Simulation summary

SrZn<sub>2</sub>GaGe [Fmm2, orthorhombic] by HSE06 => average volume per atom 20.5 Å^3/atom
GeSbTe<sub>3</sub> [P2<sub>1</sub>/m, monoclinic] by LDA (remark: doubtful) => N(E) within ~0.2 eV of E<sub>F</sub> 0.545 states/eV per atom
monoclinic NO<sub>2</sub> by PET-MAD-S 1.6+D3(BJ) (machine-learned potential) (remark: without LO-TO splitting) => highest Γ-point phonon frequency 1794 cm^-1 [measured: NO2 (Im-3): highest zone-centre phonon 1724 cm⁻¹ (Raman)]
Ir<sub>5</sub>Au [P4/mmm, tetragonal] by GGA-PBEsol (remark: without LO-TO splitting) => highest Γ-point phonon frequency 202 cm^-1